BrCl [Cmcm]
functional: HSE
theoretical smallest valence-to-conduction band separation at the same k-point: 3.08 eV

monoclinic Mn5(HPO4)2(PO4)2·4H2O [C2/c, No. 15]
functional: r2SCAN+U
V/N: 9.7 Å³ per atom
observed: volume 9.71 Å³/atom (298 K, diffraction)